CsZn4P3 [#123] was studied in CAM-B3LYP, where its calculated largest energy gap near the Fermi level equals 3.392 eV and its calculated E_LUMO − E_HOMO equals 3.392 eV.
ZrSiO4 [I41/amd] was studied in N12, where its calculated largest energy gap near the Fermi level equals 4.799 eV and its calculated E_LUMO − E_HOMO equals 4.799 eV. In experiments on ZrSiO4 (I41/amd), the band gap is 6.5 eV (body-centred tetragonal, approximate).
A neutral Li interstitial in CaMg6ZnO8 [P4/mmm] (32-atom cell) was studied in DD-RSH-CAM, where its calculated largest energy gap near the Fermi level equals 4.350 eV and its calculated E_LUMO − E_HOMO equals 0.000 eV.
Within HSE, a neutral H interstitial in Fr2NiF6 [Fm-3m] (36-atom cell) is found to have a calculated largest energy gap near the Fermi level of 2.421 eV, a calculated E_LUMO − E_HOMO of 2.421 eV, a net magnetic moment of the simulation cell (spin only) of 1 Bohr magnetons and a largest local spin magnetic moment μ_spin of 0.374 Bohr magnetons.
Within M08-SO, Ca substituting for Mg in MgCu2SiSe4 [Pmn21] (1 in 8) is found to have a calculated largest energy gap near the Fermi level of 4.318 eV and a calculated E_LUMO − E_HOMO of 4.318 eV.
Within HSE06+D3(BJ), a neutral S vacancy in AlPS2Se2 [P222] (24-atom cell) is found to have a calculated largest energy gap near the Fermi level of 2.542 eV and a calculated E_LUMO − E_HOMO of 2.542 eV.
The Mg_Li defect in layered LiRhO2 (1 of 13 replaced) was studied in HSE (remark: doubtful: a hybrid seldom loses a moment, so this one has probably kept a false state from its start), where its calculated largest energy gap near the Fermi level equals 3.147 eV, its calculated E_LUMO − E_HOMO equals 0.000 eV, its net magnetic moment of the simulation cell (spin only) equals 0.000 Bohr magnetons and its largest local spin magnetic moment μ_spin equals 0.000 Bohr magnetons.
The P_N defect in Mg2NF [#141] (1 of 10 replaced) was studied in r2SCAN-L, where its calculated largest energy gap near the Fermi level equals 2.436 eV and its calculated E_LUMO − E_HOMO equals 2.436 eV.
The Cu_i^{0} defect in Na2CdSiSe4 [#121] (32-atom supercell) was studied in HSE (remark: doubtful: a missing or small moment may come from starting with too little spin, or none), where its calculated largest energy gap near the Fermi level equals 2.108 eV and its calculated E_LUMO − E_HOMO equals 0.000 eV.
The V_Se^{0} defect in Sr3SSe2 [#71] (30-atom supercell) was studied in HSE, where its calculated largest energy gap near the Fermi level equals 2.153 eV, its calculated E_LUMO − E_HOMO equals 0.920 eV, its net magnetic moment of the simulation cell (spin only) equals 0.000 Bohr magnetons and its largest local spin magnetic moment μ_spin equals 0.000 Bohr magnetons.
ordered Sc0.4Al0.6N [#44] was studied in HSE, where its calculated largest energy gap near the Fermi level equals 3.904 eV and its calculated E_LUMO − E_HOMO equals 3.904 eV.
The V_In^{0} defect in diindium pentatelluride [#12] (35-atom supercell) was studied in DFT-LDA, where its calculated largest energy gap near the Fermi level equals 0.634 eV and its calculated E_LUMO − E_HOMO equals 0.000 eV.
Within GGA-PBEsol, the Cd_Te^{0} defect in wurtzite cadmium telluride (36-atom supercell) is found to have a calculated largest energy gap near the Fermi level of 0.772 eV and a calculated E_LUMO − E_HOMO of 0.000 eV. Measurements on CdTe (P63mc) find a band gap of 1.47 eV (film, UV-Vis absorption).
The P_Si defect (site 7 of 9) in ordered Ge0.4375Si0.5625 [#8] (with 3.7% phosphorus) was studied in GGA-PBEsol (remark: doubtful: the k-mesh, or the interpolation on it, may be too coarse), where its calculated largest energy gap near the Fermi level equals 0.313 eV.
A neutral In vacancy (site 8 of 8) in a sheet of In4Se3S (32-atom cell) was studied in r2SCAN+rVV10 (remark: doubtful: the cells may differ in a second way, such as a distortion that only some of them made, so their differences needn't come from the stated change), where its calculated largest energy gap near the Fermi level equals 1.468 eV.
Within r2SCAN+rVV10, the Cu_Mn defect in K2MnSe2 [#72] (1 of 6 replaced) (remark: not the ground state) is found to have a calculated largest energy gap near the Fermi level of 1.698 eV and a calculated E_LUMO − E_HOMO of 0.000 eV.